{"formula": "GeSnSe₄", "case": "atomically thin sheet, biaxial in-plane strain ε = +1.6%", "xc": "PBE0@PBE", "valence band maximum below the vacuum level [eV]": 6.83}
{"formula": "TaNbCo₄", "sg": "R-3m, #166", "case": "uniaxially strained by -1% along [1-100]", "xc": "PET-OMat-S (machine-learned potential)", "E(ε) − E(0) [meV/atom]": 1.245, "uniaxial tensile stress (negative in compression) [GPa]": -3.151}
{"formula": "MnZnOS", "sg": "P3m1", "case": "-2.25% uniaxial strain along [0001]", "xc": "DFT (PBE)", "largest on-site spin moment [Bohr magnetons]": 4.422, "E(ε) − E(0) [meV/atom]": 2.793, "uniaxial tensile stress (negative in compression) [GPa]": -2.243}
{"formula": "Fe₂CoPt", "sg": "Pmmm, #47", "xc": "MACE-MPA-0 (machine-learned potential)", "ΔEf [eV per atom]": -0.10}
{"formula": "HfNbMo₂C₂", "sg": "P3m1, #156", "xc": "PET-OMat-S (machine-learned potential)", "frequency of the lowest Γ-point optical mode (negative values denote imaginary frequencies) [1/cm]": 55.66}
{"formula": "Nb₃HfO₈", "sg": "Cmmm, #65", "xc": "DFT (PBEsol)", "N(E) within ~0.4 eV of EF [states/eV per atom]": 0.552}
{"formula": "ZnCd2WN4", "sg": "Pc", "case": "-1.5% biaxial strain in the (001) plane", "xc": "r2SCAN meta-GGA", "electron effective mass m* [m₀]": 0.78}
{"formula": "ZrTi2GeO8", "sg": "P2", "case": "-1.5% uniaxial strain along [010]", "xc": "DFT (PBE)", "theoretical smallest valence-to-conduction band gap at the same k-point [eV]": 2.729}
{"formula": "B₄N₃Sb", "sg": "P3m1, #156", "xc": "GFN1-xTB (tight binding)", "N(E) within ~0.2 eV of EF [states/eV per atom]": 0.098}
{"formula": "Ta6CN2", "sg": "P312", "case": "+2.4% uniaxial strain along [0001]", "xc": "DFT-LDA", "volume [Å^3/atom]": 13.2}
{"formula": "wurtzite SiGe", "sg": "P6₃mc, #186", "case": "(0001) plane strained biaxially by -0.8%", "xc": "DFT (PBEsol)", "volume [Å^3/atom]": 20.9}
{"formula": "ZrMn₆Si₆", "sg": "P6/mmm, #191", "xc": "DFT (PBE)", "volume [Å^3/atom]": 12.9}
{"formula": "PbCaHf₂O₆", "sg": "P4/mmm, #123", "xc": "r2SCAN meta-GGA", "remark": "without LO-TO splitting", "top zone-centre optical mode [1/cm]": 854}
{"formula": "WMoS₃Se", "sg": "P3m1, #156", "xc": "PBE+D3(BJ)", "cell parameter a [Å]": 3.181, "unit cell dimension c [Å]": 12.27, "mass per unit volume [g/cm3]": 7.025, "average nearest-neighbor distance ⟨dNN⟩ [Å]": 2.425, "minimum distance from Se to its nearest neighbors [Å]": 2.518, "maximum first-shell bond length around selenium [Å]": 2.518}
{"formula": "tetragonal hafnium oxide", "case": "+2% uniaxial deformation along [001], cell otherwise fixed", "xc": "DFT (PBE)", "theoretical energy gap [eV]": 4.60, "experimental value": "unstrained HfO2 (phase not stated): band gap 6.0 eV"}
{"formula": "titanium disilicide (TiSi₂)", "sg": "Fm-3m, #225", "xc": "DFT (PBEsol)", "volume [Å^3/atom]": 17.0, "experimental value": "TiSi2 (Fddd): volume 14.14 Å³/atom (diffraction)"}